Relaxed structures from a DFT study of vanadium (V, which isn't a vacancy) on Y's site in Y3Al5O12 (Ia-3d)

They can include metastable forms and reference structures, such as a clean host or a free molecule. Learned potentials proposed many of the starting structures, and made any amorphous part.

A periodic cell (Al20O48VY11, charge +2), relaxed in r2SCAN with forces of up to 0.13 eV/Å left:
80
Lattice="6.0052 6.0052 -6.0052 6.0052 6.0052 6.0052 6.0052 -6.0052 -6.0052" pbc="T T T"
O 11.92 0.462 -10.121
Al 10.575 -0.002 -9.017
Al 9.027 2.995 -9.004
Al 14.97 3.011 -8.98
O 13.189 2.304 -8.62
O 9.437 1.199 -8.414
Al 11.987 2.985 -7.494
O 8.421 3.37 -7.22
O 7.778 -0.37 -6.61
O 6.605 -4.229 -6.356
O 11.411 1.773 -6.36
O 12.598 4.215 -6.375
Al 9.005 -1.504 -6.005
Y 9.006 1.496 -6.013
Al 9.034 4.486 -5.988
Y 15.01 4.507 -6.004
Al 6.047 5.976 -6.019
Al 11.994 5.998 -5.999
O 6.598 1.8 -5.627
O 10.247 -0.375 -5.448
O 13.785 6.377 -5.404
O 7.832 5.613 -5.3
O 8.414 -2.657 -4.784
O 14.423 2.622 -4.806
O 9.612 3.351 -4.779
Y 6.034 -2.962 -4.504
Al 5.991 3.041 -4.516
Y 12.017 3.006 -4.503
O 6.371 -0.619 -4.228
O 12.41 0.595 -4.235
O 11.585 5.409 -4.205
O 8.612 1.228 -3.602
O 15.439 4.801 -3.61
O 9.096 7.109 -3.464
O 4.82 2.4 -3.366
O 7.186 3.776 -3.381
O 13.241 8.404 -3.376
Y 4.507 0 -3.004
Al 7.489 0.002 -3.004
Y 10.51 -0.002 -3.006
Al 3.023 3.007 -3.017
Al 8.985 2.991 -3.031
V 7.51 5.957 -2.986
Al 10.447 6.009 -3.003
Y 13.513 6.005 -3.005
O 4.806 -2.39 -2.643
O 10.777 2.439 -2.63
O 13.242 3.606 -2.636
O 9.135 4.874 -2.529
O 8.62 -1.215 -2.407
O 2.641 1.223 -2.39
O 5.888 5.525 -1.884
O 6.372 0.622 -1.78
O 11.586 6.608 -1.799
Y 6.023 2.951 -1.492
Al 12.018 3 -1.502
Y 12.014 9.002 -1.507
O 8.41 2.652 -1.229
O 3.647 3.403 -1.229
O 9.612 8.658 -1.233
O 7.83 6.378 -0.773
O 4.202 -0.362 -0.614
O 10.252 0.373 -0.561
O 11.37 4.226 -0.401
Y 2.978 1.503 -0.051
Al 9.007 1.498 -0.008
Y 8.992 4.492 0.048
Al 6.034 6.03 0.004
Al 11.993 6.014 -0.005
Al 9.023 7.514 -0.041
O 6.605 4.228 0.346
O 11.408 10.239 0.345
O 5.362 1.78 0.401
O 10.196 6.365 0.603
O 9.655 2.598 1.22
Al 6.008 3.008 1.501
O 8.645 4.779 2.377
O 4.763 3.558 2.628
Al 7.527 6.005 2.995
O 6.398 5.407 4.215

A periodic cell (Al40O96VY23, charge -1, atomic moments summing to 2.7 μB), relaxed in r2SCAN with forces of up to 0.10 eV/Å left:
160
Lattice="0 0 -12.0104 0 12.0104 0 12.0104 0 0" pbc="T T T"
Al 6.001 0 -12.007
Y 2.991 1.489 -11.97
Al 9.009 1.495 -12.004
Y 9.02 4.494 -12
Al 0.003 5.991 -12.004
Al 9.006 7.502 -12.009
Y 9.013 10.506 -12.002
Al 0.008 11.998 -12.003
O 0.602 7.782 -11.656
O 11.392 10.205 -11.655
O 5.406 1.785 -11.639
O 6.609 4.214 -11.639
O 7.791 0.362 -11.405
O 4.223 5.635 -11.413
O 10.222 6.372 -11.404
O 1.796 11.586 -11.449
O 9.615 2.621 -10.79
O 2.399 3.386 -10.805
O 8.405 8.639 -10.796
O 3.623 9.361 -10.814
Y 0.034 2.951 -10.468
Al 6.006 2.998 -10.504
Y 6.002 9.014 -10.513
Al 11.991 8.986 -10.524
O 11.717 0.574 -10.217
O 0.375 5.41 -10.22
O 6.378 6.612 -10.227
O 5.613 11.416 -10.219
O 3.308 1.223 -9.636
O 8.635 4.787 -9.618
O 2.639 7.218 -9.625
O 9.404 10.804 -9.608
O 7.224 2.391 -9.372
O 4.788 3.598 -9.377
O 10.786 8.395 -9.38
O 1.208 9.575 -9.419
V 1.562 11.741 -9.316
Al 4.439 0.018 -9.016
Al 2.972 2.986 -8.996
Al 9.016 2.995 -9.004
Al 1.508 6.004 -9.003
Y 4.506 6.006 -9.007
Al 7.509 6.004 -9.011
Y 10.517 6 -9.003
Al 2.995 9.01 -9.019
Al 9.014 9.013 -9.008
Y 7.512 12.009 -9.011
Al 10.588 12.003 -8.99
O 1.216 2.563 -8.618
O 10.773 3.618 -8.625
O 4.79 8.408 -8.644
O 7.222 9.617 -8.649
O 9.404 1.205 -8.41
O 2.667 4.821 -8.387
O 8.638 7.218 -8.403
O 3.322 10.791 -8.439
O 5.613 0.605 -7.806
O 6.375 5.404 -7.795
O 0.371 6.6 -7.79
O 11.654 11.363 -7.756
Y 5.992 2.998 -7.506
Al 12.002 3.027 -7.492
Al 6.006 9.014 -7.514
Y 0.008 9.062 -7.518
O 3.619 2.641 -7.209
O 8.399 3.368 -7.218
O 2.39 8.637 -7.233
O 9.597 9.375 -7.22
O 10.217 5.637 -6.605
O 4.222 6.388 -6.603
O 7.792 11.648 -6.618
O 1.782 0.382 -6.497
O 11.393 1.802 -6.367
O 6.61 7.799 -6.38
O 5.401 10.23 -6.388
O 0.595 4.232 -6.342
Y 2.969 10.546 -6.054
Al 0.024 0.008 -6.031
Al 5.998 0.005 -6.015
Al 3.001 1.511 -5.996
Y 9.023 1.501 -6.011
Y 3.001 4.513 -6.014
Al 9.003 4.502 -6.004
Al -0.001 6.015 -6.003
Al 6.004 6.009 -6.007
Al 3.001 7.521 -6.009
Y 9.011 7.512 -6.01
Al 9.009 10.516 -6.008
O 6.612 1.789 -5.64
O 5.405 4.222 -5.634
O 11.398 7.797 -5.645
O 0.612 10.215 -5.615
O 4.232 0.381 -5.397
O 7.79 5.639 -5.401
O 1.79 6.387 -5.397
O 10.22 11.644 -5.392
O 2.404 2.656 -4.782
O 9.608 3.375 -4.785
O 3.606 8.655 -4.798
O 8.404 9.381 -4.791
Y 0.001 2.994 -4.494
Al 6.009 3.003 -4.506
Y 5.996 9.018 -4.514
Al 12.007 9.001 -4.506
O 0.344 0.619 -4.197
O 11.641 5.41 -4.21
O 5.639 6.614 -4.218
O 6.377 11.403 -4.222
O 8.638 1.215 -3.602
O 3.372 4.793 -3.601
O 9.376 7.218 -3.605
O 2.631 10.797 -3.599
O 4.795 2.4 -3.372
O 7.221 3.606 -3.368
O 1.211 8.393 -3.374
O 10.792 9.604 -3.37
Al 1.495 0.003 -3.007
Y 4.497 0.004 -3.012
Y 10.508 0 -3.006
Al 3.003 3.002 -2.998
Al 9.009 3.001 -2.998
Y 1.501 6.004 -3.003
Al 4.507 6.007 -3.006
Y 7.507 6.003 -3.003
Al 10.508 6.003 -2.997
Al 3.002 9.01 -3.017
Al 9.006 9.007 -3.003
Al 7.506 12.008 -3.004
O 10.792 2.403 -2.619
O 1.215 3.608 -2.622
O 7.22 8.403 -2.639
O 4.793 9.613 -2.636
O 2.631 1.216 -2.406
O 9.375 4.789 -2.393
O 3.375 7.221 -2.408
O 8.637 10.793 -2.395
O 6.375 0.605 -1.79
O 5.638 5.399 -1.79
O 11.641 6.601 -1.783
O 0.365 11.394 -1.791
Al 0.003 2.997 -1.485
Y 6.002 2.997 -1.497
Y 0.002 9.002 -1.509
Al 6.008 9.008 -1.505
O 8.403 2.628 -1.209
O 3.615 3.361 -1.214
O 9.608 8.633 -1.215
O 2.405 9.358 -1.228
O 10.227 0.365 -0.593
O 1.793 5.632 -0.613
O 7.795 6.368 -0.605
O 4.226 11.639 -0.615
O 0.619 1.772 -0.372
O 11.41 4.208 -0.352
O 5.407 7.79 -0.375
O 6.608 10.222 -0.369
Al 3.009 4.5 -0.007
Al 6.009 6.003 -0.001
Y 3.003 7.496 -0.006
Al 3.029 10.488 -0.026

A periodic cell (Al40O96VY23, charge +1, atomic moments summing to 1 μB), relaxed in r2SCAN with forces of up to 0.11 eV/Å left:
160
Lattice="0 0 -12.0104 0 12.0104 0 12.0104 0 0" pbc="T T T"
Al 8.992 1.491 -11.997
Al 3.008 4.492 -11.995
Y 9.013 4.49 -12.004
Al 0.001 5.996 -12.009
Al 6.005 5.992 -12.009
Al 5.981 11.998 -12.006
O 11.388 10.217 -11.68
O 5.354 1.758 -11.615
O 6.595 4.197 -11.627
O 0.609 7.791 -11.642
O 7.771 0.357 -11.398
O 4.215 5.629 -11.384
O 10.227 6.368 -11.403
O 1.778 11.551 -11.32
O 9.646 2.595 -10.781
O 2.415 3.338 -10.788
O 8.42 8.641 -10.8
O 3.622 9.347 -10.801
Y 0.029 3.022 -10.486
Al 5.997 2.972 -10.502
Y 6.014 8.99 -10.516
Al 11.988 9.018 -10.549
O 11.856 0.465 -10.171
O 0.375 5.389 -10.22
O 6.37 6.613 -10.221
O 5.582 11.405 -10.212
O 3.055 1.002 -9.559
O 8.637 4.781 -9.621
O 2.602 7.246 -9.61
O 9.427 10.805 -9.612
O 1.213 9.756 -9.47
O 7.231 2.38 -9.373
O 4.743 3.499 -9.377
O 10.831 8.408 -9.378
V 1.512 11.781 -9.317
Y 7.506 -0.001 -9.012
Al 2.927 3.021 -8.964
Al 9.02 2.995 -9.004
Al 1.491 6.013 -9.002
Y 4.497 6.013 -9.005
Al 7.509 5.999 -9.014
Y 10.507 6 -9.003
Al 3.014 8.994 -9.025
Al 9.029 9.011 -9.017
Al 4.426 11.975 -9
Al 10.59 11.987 -8.988
O 7.236 9.619 -8.653
O 1.188 2.491 -8.632
O 10.784 3.624 -8.635
O 4.786 8.43 -8.638
O 3.207 10.803 -8.47
O 9.441 1.192 -8.415
O 2.641 4.816 -8.404
O 8.645 7.221 -8.415
O 11.89 11.415 -7.914
O 5.572 0.598 -7.815
O 6.361 5.388 -7.81
O 0.362 6.619 -7.791
Y 5.992 2.992 -7.508
Al 11.995 3.022 -7.491
Y 0.022 9.01 -7.51
Al 6.019 9.017 -7.515
O 2.376 8.639 -7.254
O 3.588 2.637 -7.224
O 8.407 3.359 -7.223
O 9.638 9.397 -7.242
O 10.219 5.637 -6.608
O 4.217 6.385 -6.62
O 7.776 11.647 -6.63
O 1.804 0.388 -6.537
O 11.405 1.791 -6.375
O 0.598 4.231 -6.357
O 6.613 7.796 -6.386
O 5.377 10.234 -6.408
Al 0.06 0.03 -6.029
Al 5.989 0.003 -6.011
Al 3.008 1.516 -5.991
Y 9.013 1.498 -6.015
Y 2.996 4.514 -5.995
Al 9.005 4.499 -6.007
Al 6.002 6.005 -6.009
Al 12.005 6.01 -5.999
Al 2.997 7.517 -6.021
Y 9.012 7.509 -6.015
Y 2.964 10.535 -6.02
Al 9.002 10.513 -6.029
O 0.598 10.225 -5.65
O 6.598 1.785 -5.647
O 5.393 4.216 -5.64
O 11.402 7.804 -5.65
O 10.252 11.638 -5.488
O 4.222 0.375 -5.39
O 7.788 5.636 -5.411
O 1.787 6.386 -5.405
O 2.403 2.65 -4.778
O 9.611 3.367 -4.788
O 3.596 8.651 -4.808
O 8.407 9.384 -4.806
Y 0.002 3.005 -4.496
Al 5.999 2.999 -4.506
Y 5.992 9.012 -4.517
Al 12.003 9.016 -4.514
O 0.356 0.608 -4.212
O 11.639 5.405 -4.213
O 5.632 6.611 -4.221
O 6.373 11.397 -4.224
O 8.643 1.198 -3.618
O 3.366 4.794 -3.602
O 9.375 7.217 -3.614
O 2.627 10.798 -3.618
O 4.785 2.399 -3.367
O 7.217 3.595 -3.369
O 1.205 8.403 -3.383
O 10.79 9.623 -3.379
Al 1.502 0.005 -3.016
Al 2.999 3.01 -3.001
Al 9.005 2.995 -3
Y 1.497 5.997 -3.008
Al 4.501 6.007 -3.003
Y 7.503 5.998 -3.006
Al 10.503 6 -2.999
Al 2.994 9.009 -3.019
Al 9 9.004 -3.013
Y 4.5 12.009 -3.019
Al 7.499 12.003 -3.002
Y 10.511 12.004 -3.019
O 10.789 2.382 -2.623
O 1.208 3.597 -2.618
O 7.214 8.404 -2.646
O 4.78 9.611 -2.64
O 2.627 1.216 -2.388
O 9.373 4.783 -2.393
O 3.363 7.223 -2.405
O 8.638 10.794 -2.392
O 6.361 0.595 -1.784
O 5.63 5.393 -1.786
O 11.642 6.603 -1.783
O 0.39 11.41 -1.782
Y 5.999 2.992 -1.496
Al 12.004 2.984 -1.489
Al 5.995 8.999 -1.512
Y 12.002 8.984 -1.521
O 8.396 2.621 -1.205
O 3.601 3.36 -1.205
O 9.607 8.626 -1.226
O 2.388 9.368 -1.222
O 10.229 0.369 -0.561
O 1.792 5.622 -0.595
O 7.792 6.358 -0.597
O 4.181 11.639 -0.604
O 11.41 4.205 -0.358
O 5.399 7.779 -0.378
O 6.586 10.215 -0.366
O 0.605 1.757 -0.35
Y 2.972 1.495 -0.034
Y 3.005 7.488 -0.019
Al 9.01 7.495 -0.004
Al 3.026 10.462 -0.005
Y 8.996 10.502 -0.017
Al 11.999 11.984 -0.037

A periodic cell (Al20O48VY11, charge +1, atomic moments summing to 1 μB), relaxed in r2SCAN with forces of up to 0.11 eV/Å left:
80
Lattice="6.0052 6.0052 -6.0052 6.0052 6.0052 6.0052 6.0052 -6.0052 -6.0052" pbc="T T T"
O 11.836 0.52 -10.144
Al 10.551 0.017 -9.015
O 13.185 2.336 -8.634
O 9.402 1.224 -8.424
Al 11.982 3.005 -7.509
O 8.397 3.394 -7.232
O 7.764 -0.35 -6.623
O 6.589 -4.2 -6.374
O 11.391 1.801 -6.372
O 12.585 4.235 -6.387
Al 8.987 -1.482 -6.014
Al 12.023 0.043 -6.034
Y 8.987 1.521 -6.021
Al 9.001 4.515 -6
Y 14.996 4.527 -6.012
O 6.588 1.815 -5.643
O 10.221 -0.351 -5.445
O 13.768 6.395 -5.413
O 7.795 5.638 -5.337
O 8.39 -2.624 -4.794
O 14.403 2.646 -4.809
O 9.597 3.378 -4.797
Y 6.01 -2.97 -4.511
Y 11.994 3.027 -4.515
Al 5.981 3.055 -4.525
O 6.355 -0.594 -4.238
O 12.382 0.619 -4.243
O 11.583 5.43 -4.217
O 8.602 1.249 -3.612
O 15.408 4.82 -3.613
O 9.145 7.146 -3.515
O 4.794 2.424 -3.382
O 7.18 3.749 -3.399
O 13.219 8.426 -3.387
Al 8.954 -2.99 -2.993
Y 4.487 0.022 -3.016
Al 7.476 0.025 -3.015
Y 10.49 0.023 -3.017
Al 8.959 3.035 -3.034
Al 15.01 3.028 -3.021
V 7.49 6.019 -3.004
Al 10.433 6.02 -3.013
Y 13.497 6.028 -3.018
O 4.786 -2.376 -2.649
O 10.756 2.456 -2.639
O 13.219 3.627 -2.645
O 9.168 4.881 -2.487
O 8.608 -1.195 -2.418
O 2.62 1.242 -2.399
O 5.808 5.502 -1.867
O 6.353 0.638 -1.795
O 11.584 6.633 -1.81
Y 6.007 3.016 -1.513
Al 11.996 3.022 -1.513
Y 11.992 9.022 -1.517
O 8.385 2.661 -1.232
O 3.615 3.416 -1.232
O 9.593 8.679 -1.237
O 7.8 6.411 -0.738
O 4.187 -0.346 -0.618
O 10.228 0.395 -0.572
O 11.36 4.246 -0.407
Al 0.019 -0.004 -0.003
Al 5.972 0.019 -0.009
Y 2.964 1.517 -0.025
Al 8.987 1.521 -0.012
Y 8.973 4.523 -0.002
Al 11.978 6.031 -0.017
Al 8.997 7.537 -0.044
O 11.384 10.251 0.338
O 5.353 1.805 0.381
O 6.593 4.25 0.353
O 10.187 6.394 0.587
O 9.627 2.631 1.206
Al 5.99 3.027 1.488
O 8.625 4.806 2.373
O 4.75 3.584 2.616
Al 9.004 3.019 2.992
Al 7.502 6.027 2.987
O 6.37 5.43 4.205

A periodic cell (Al20O48VY11, charge +2), relaxed in HSE06 with forces of up to 0.11 eV/Å left:
80
Lattice="6.0052 6.0052 -6.0052 6.0052 6.0052 6.0052 6.0052 -6.0052 -6.0052" pbc="T T T"
O 12.131 0.56 -9.865
Al 10.644 -0.029 -8.97
Al 9.056 2.951 -9.006
O 13.281 2.278 -8.463
O 9.468 1.166 -8.423
Al 11.961 3.011 -7.427
O 8.464 3.305 -7.242
O 7.779 -0.385 -6.634
O 6.568 -4.226 -6.351
O 11.37 1.782 -6.325
O 12.624 4.209 -6.338
Al 8.987 -1.528 -6.021
Y 8.992 1.472 -6.014
Al 9.046 4.473 -6.043
Y 15.055 4.516 -5.967
Al 12.012 5.997 -6.003
Al 11.963 -0.007 -5.932
O 6.571 1.749 -5.689
O 7.834 5.626 -5.643
O 10.227 -0.411 -5.439
O 13.817 6.36 -5.393
O 8.382 -2.642 -4.773
O 14.422 2.655 -4.783
O 9.578 3.366 -4.766
Y 6.054 -2.959 -4.522
Al 5.991 2.946 -4.518
Y 11.99 3.026 -4.48
O 6.356 -0.63 -4.234
O 12.399 0.59 -4.223
O 11.557 5.404 -4.193
O 8.68 1.108 -3.652
O 15.486 4.801 -3.59
O 9.137 7.235 -3.52
O 4.767 2.352 -3.379
O 7.206 3.341 -3.366
O 13.258 8.369 -3.373
Al 8.913 2.851 -3.07
Y 4.515 0.001 -2.985
Al 7.499 -0.038 -3.021
Y 10.522 -0.041 -3.022
Al 3.022 2.991 -2.995
Al 10.395 6.046 -3.026
Y 13.522 5.993 -3.002
O 4.865 -2.433 -2.656
O 10.749 2.454 -2.639
O 13.225 3.601 -2.635
V 7.515 6.431 -2.556
O 8.64 -1.24 -2.395
O 2.625 1.195 -2.388
O 8.888 5.168 -2.433
O 6.406 0.599 -1.794
O 5.904 5.49 -1.772
O 11.568 6.576 -1.823
Y 6.052 2.942 -1.526
Al 11.993 2.993 -1.503
Y 12.049 8.988 -1.513
O 8.473 2.645 -1.211
O 3.634 3.37 -1.221
O 9.669 8.672 -1.208
O 7.755 6.537 -0.7
O 4.263 -0.393 -0.635
O 10.291 0.349 -0.527
O 11.359 4.21 -0.388
Al 0.116 -0.076 -0.108
Y 2.978 1.462 -0.041
Al 9.046 1.484 0.006
Al 11.982 5.991 -0.037
Al 9.079 7.573 0.024
Y 8.978 4.474 0.067
O 5.397 1.769 0.382
O 6.65 4.222 0.368
O 11.462 10.229 0.384
O 10.169 6.337 0.586
O 9.674 2.603 1.222
Al 6.047 2.975 1.488
O 8.675 4.76 2.391
O 4.81 3.561 2.607
Al 3.071 3.061 3.006
Al 7.533 5.974 2.99
O 6.355 5.344 4.141

A periodic cell (Al20O48VY11, charge +1, net moment 1 μB), relaxed in HSE06 with forces of up to 0.23 eV/Å left:
80
Lattice="6.0052 6.0052 -6.0052 6.0052 6.0052 6.0052 6.0052 -6.0052 -6.0052" pbc="T T T"
O 11.978 0.557 -10.036
Al 10.608 -0.015 -9.012
Al 9.033 2.967 -9.019
O 13.228 2.291 -8.535
O 9.434 1.174 -8.433
Al 11.973 2.993 -7.461
O 8.436 3.315 -7.246
O 7.782 -0.391 -6.628
O 6.587 -4.215 -6.369
O 12.61 4.204 -6.358
O 11.379 1.779 -6.341
Al 8.994 -1.531 -6.017
Al 11.987 0.001 -5.984
Y 8.992 1.473 -6.002
Al 9.034 4.476 -6.049
Y 15.036 4.512 -5.987
Al 6.092 5.955 -6.024
Al 12.002 5.996 -6.011
O 6.578 1.757 -5.689
O 7.831 5.624 -5.586
O 10.225 -0.401 -5.443
O 13.798 6.356 -5.394
O 8.393 -2.665 -4.781
O 14.414 2.641 -4.802
O 9.593 3.363 -4.795
Y 6.037 -2.988 -4.516
Al 5.982 2.954 -4.528
Y 11.986 3.013 -4.493
O 6.363 -0.622 -4.233
O 12.39 0.587 -4.234
O 11.569 5.396 -4.203
O 8.668 1.165 -3.632
O 15.45 4.797 -3.608
O 9.145 7.166 -3.479
O 4.764 2.357 -3.385
O 7.185 3.421 -3.384
O 13.238 8.38 -3.389
Al 9.032 -2.975 -2.993
Y 4.506 -0.007 -3.007
Al 7.502 -0.009 -3.023
Y 10.51 -0.008 -3.012
Al 3.01 2.991 -3.011
Al 8.925 2.987 -3.043
Al 10.406 5.977 -2.999
Y 13.511 5.997 -3.007
O 4.831 -2.422 -2.653
V 7.502 6.353 -2.687
O 10.759 2.459 -2.639
O 13.224 3.605 -2.648
O 8.632 -1.228 -2.409
O 2.621 1.197 -2.398
O 9.059 4.945 -2.416
O 6.386 0.602 -1.8
O 5.85 5.494 -1.827
O 11.585 6.575 -1.823
Y 6.04 2.962 -1.533
Al 12.001 3.002 -1.51
Y 12.029 9.003 -1.525
O 8.424 2.624 -1.205
O 3.623 3.37 -1.232
O 9.639 8.672 -1.218
O 7.794 6.471 -0.729
O 4.244 -0.386 -0.642
O 10.264 0.357 -0.531
O 11.37 4.209 -0.385
Y 2.972 1.466 -0.051
Al 9.019 1.487 0.009
Y 8.976 4.486 0.003
Al 11.987 5.99 -0.031
Al 9.044 7.543 -0.011
O 6.625 4.221 0.347
O 5.38 1.768 0.373
O 11.429 10.213 0.364
O 10.183 6.349 0.584
O 9.656 2.612 1.213
Al 6.02 2.985 1.477
O 8.655 4.77 2.385
O 4.788 3.557 2.608
Al 7.512 5.977 2.991
O 6.346 5.372 4.168

A periodic cell (Al20O48VY11, net moment 2 μB), relaxed in HSE06 with forces of up to 0.17 eV/Å left:
80
Lattice="6.0052 6.0052 -6.0052 6.0052 6.0052 6.0052 6.0052 -6.0052 -6.0052" pbc="T T T"
O 11.833 0.603 -10.127
Al 10.588 -0.013 -9.017
Al 9.026 2.979 -9.016
O 13.233 2.32 -8.591
O 9.412 1.182 -8.425
Al 12.003 2.983 -7.491
O 8.424 3.331 -7.231
O 7.788 -0.379 -6.621
O 6.604 -4.218 -6.379
O 11.39 1.78 -6.36
O 12.614 4.2 -6.366
Al 8.998 -1.52 -6.015
Y 9.001 1.483 -6.006
Al 9.016 4.486 -6.024
Y 15.031 4.501 -5.996
Al 6.058 5.979 -5.987
Al 12.003 5.996 -6.012
O 6.588 1.772 -5.671
O 7.81 5.62 -5.492
O 10.228 -0.39 -5.435
O 13.799 6.355 -5.401
O 8.389 -2.649 -4.79
O 14.411 2.637 -4.803
O 9.609 3.361 -4.798
Y 6.02 -3.023 -4.512
Al 5.998 2.977 -4.515
Y 11.996 3.006 -4.499
O 6.365 -0.61 -4.226
O 12.381 0.593 -4.227
O 11.601 5.396 -4.21
O 8.663 1.18 -3.624
O 15.422 4.794 -3.608
O 9.238 7.173 -3.582
O 4.779 2.373 -3.38
O 7.206 3.504 -3.382
O 13.231 8.386 -3.378
Y 4.5 -0.007 -3.006
Al 7.506 -0.009 -3.016
Y 10.513 -0.012 -3.008
Al 3.01 2.991 -3.006
Al 8.958 3.015 -3.024
Al 10.431 5.989 -3.009
Y 13.511 5.994 -3.007
Al 9.008 8.992 -3.001
V 7.508 6.234 -2.773
O 4.82 -2.419 -2.648
O 10.775 2.437 -2.64
O 13.225 3.602 -2.647
O 8.639 -1.228 -2.406
O 2.628 1.2 -2.405
O 9.188 4.878 -2.395
O 6.378 0.59 -1.798
O 5.775 5.419 -1.828
O 11.607 6.585 -1.816
Y 6.024 3 -1.534
Al 12.007 3 -1.507
Y 12.016 9.004 -1.513
O 8.411 2.623 -1.209
O 3.611 3.362 -1.22
O 9.628 8.648 -1.218
O 7.784 6.42 -0.682
O 4.229 -0.384 -0.624
O 10.246 0.356 -0.557
O 11.391 4.207 -0.377
Y 2.983 1.465 0.001
Al 9.013 1.489 0.002
Y 8.995 4.498 -0.016
Al 6.007 6.001 -0.011
Al 11.992 5.993 -0.02
Al 9.016 7.517 -0.014
O 5.396 1.778 0.364
O 6.627 4.212 0.357
O 11.412 10.21 0.367
O 10.195 6.357 0.589
O 9.628 2.621 1.208
Al 6.015 2.989 1.486
O 8.647 4.775 2.397
O 4.786 3.567 2.617
Al 7.508 5.987 2.998
O 6.354 5.378 4.189

A periodic cell (Al20O48VY11, charge -1, net moment 3 μB), relaxed in HSE06:
80
Lattice="6.0052 6.0052 -6.0052 6.0052 6.0052 6.0052 6.0052 -6.0052 -6.0052" pbc="T T T"
O 11.697 0.627 -10.244
Al 10.591 -0.006 -9.032
O 13.214 2.435 -8.605
O 9.403 1.188 -8.432
Al 11.99 3.016 -7.493
O 8.417 3.325 -7.237
O 7.797 -0.381 -6.623
O 6.612 -4.213 -6.4
O 11.396 1.792 -6.366
O 12.611 4.212 -6.357
Al 9.006 -1.522 -6.017
Y 9.011 1.482 -6.011
Al 9.013 4.483 -6.036
Y 15.03 4.501 -5.999
Al 6.039 5.985 -5.989
O 6.597 1.766 -5.678
O 7.8 5.619 -5.566
O 10.227 -0.389 -5.425
O 13.803 6.355 -5.392
O 8.394 -2.644 -4.796
O 14.413 2.646 -4.79
O 9.615 3.357 -4.812
Y 6.013 -3.057 -4.506
Al 6.002 2.967 -4.519
Y 11.995 3.004 -4.501
O 6.373 -0.606 -4.222
O 12.37 0.599 -4.219
O 11.612 5.402 -4.212
O 8.671 1.174 -3.633
O 15.413 4.791 -3.601
O 9.303 7.206 -3.588
O 4.775 2.376 -3.384
O 7.214 3.437 -3.383
O 13.222 8.385 -3.379
Y 4.503 -0.009 -3.006
Al 7.513 -0.008 -3.014
Y 10.509 -0.011 -3.008
Al 3.01 2.995 -3
Al 8.975 3.014 -3.017
Al 10.429 5.976 -3.004
Y 13.512 5.994 -3.008
Al 9.002 8.993 -3.003
Al 15.02 8.988 -3.017
V 7.507 6.303 -2.7
O 4.791 -2.405 -2.645
O 10.793 2.399 -2.644
O 13.221 3.611 -2.648
O 8.648 -1.221 -2.398
O 2.628 1.2 -2.414
O 9.322 4.764 -2.37
O 6.38 0.584 -1.798
O 5.711 5.415 -1.797
O 11.616 6.576 -1.809
Y 6.031 3.025 -1.539
Al 12.006 3.002 -1.512
Y 12.008 8.997 -1.515
O 8.402 2.603 -1.206
O 3.605 3.35 -1.218
O 9.623 8.641 -1.206
O 4.234 -0.387 -0.622
O 10.226 0.353 -0.598
O 7.805 6.403 -0.563
O 11.409 4.2 -0.362
Al 5.999 -0.003 -0.003
Y 2.977 1.458 0.027
Al 9.013 1.486 0.005
Y 9.001 4.498 -0.049
Al 6.012 6 -0.01
Al 12.004 5.986 -0.014
Al 9.03 7.515 0.018
O 5.403 1.78 0.352
O 6.62 4.206 0.364
O 11.404 10.196 0.359
O 10.223 6.358 0.603
O 9.61 2.635 1.202
Al 6.008 2.985 1.485
O 8.64 4.78 2.402
O 4.787 3.578 2.618
Al 7.501 5.989 3
O 6.343 5.37 4.182

A periodic cell (Al20O48VY11, charge -2), relaxed in HSE06 with forces of up to 0.13 eV/Å left:
80
Lattice="6.0052 6.0052 -6.0052 6.0052 6.0052 6.0052 6.0052 -6.0052 -6.0052" pbc="T T T"
O 11.584 0.609 -10.281
Al 10.565 -0.02 -9.001
O 13.273 2.426 -8.591
O 9.392 1.192 -8.412
Al 12.023 2.988 -7.503
O 8.417 3.345 -7.223
O 7.804 -0.374 -6.621
O 6.603 -4.245 -6.439
O 11.399 1.786 -6.372
O 12.601 4.209 -6.36
Al 9.023 -1.508 -6.022
Al 6.003 -0.03 -6.002
Y 9.016 1.485 -6.009
Al 8.996 4.488 -6.001
Y 15.014 4.497 -5.996
O 6.603 1.772 -5.669
O 10.236 -0.374 -5.427
O 7.748 5.577 -5.434
O 13.805 6.353 -5.394
O 8.413 -2.581 -4.775
O 14.414 2.649 -4.79
O 9.621 3.354 -4.803
Y 6.091 -3.133 -4.491
Al 6 2.973 -4.516
Y 12.003 2.994 -4.506
O 6.375 -0.583 -4.214
O 12.355 0.605 -4.195
O 11.627 5.398 -4.209
O 8.667 1.175 -3.626
O 15.389 4.784 -3.587
O 9.431 7.265 -3.62
O 4.782 2.383 -3.375
O 7.222 3.463 -3.395
O 13.22 8.383 -3.363
V 7.503 6.29 -3.285
Al 3.022 -3.019 -3.019
Y 4.508 -0.019 -2.997
Al 7.512 -0.01 -3.004
Y 10.507 -0.008 -3.01
Al 3.005 2.983 -2.987
Al 8.979 3.03 -3.01
Al 10.452 5.984 -2.997
Y 13.513 5.993 -3.004
Al 9.014 8.996 -2.991
O 4.81 -2.427 -2.641
O 10.787 2.406 -2.645
O 13.215 3.603 -2.644
O 8.651 -1.214 -2.376
O 2.634 1.196 -2.433
O 9.354 4.78 -2.374
O 6.371 0.573 -1.789
O 5.661 5.361 -1.796
O 11.635 6.573 -1.796
Al 11.997 3.004 -1.509
Y 6.023 3.054 -1.527
Y 12.01 8.986 -1.506
O 8.4 2.607 -1.215
O 3.588 3.336 -1.204
O 9.639 8.637 -1.197
O 4.196 -0.372 -0.588
O 10.211 0.355 -0.622
O 7.79 6.386 -0.492
O 11.425 4.191 -0.349
Y 8.99 4.514 -0.069
Al 5.987 0.003 0.003
Al 9.007 1.494 0.005
Al 6.035 5.998 -0.045
Al 9.012 7.504 0.012
Al 12.006 11.986 0.003
Y 2.919 1.478 0.122
O 5.431 1.787 0.351
O 6.618 4.204 0.379
O 11.381 10.192 0.359
O 10.228 6.361 0.605
O 9.582 2.64 1.203
Al 6.009 2.986 1.496
O 8.645 4.779 2.417
O 4.806 3.613 2.635
Al 7.502 5.992 2.999
O 6.364 5.368 4.205
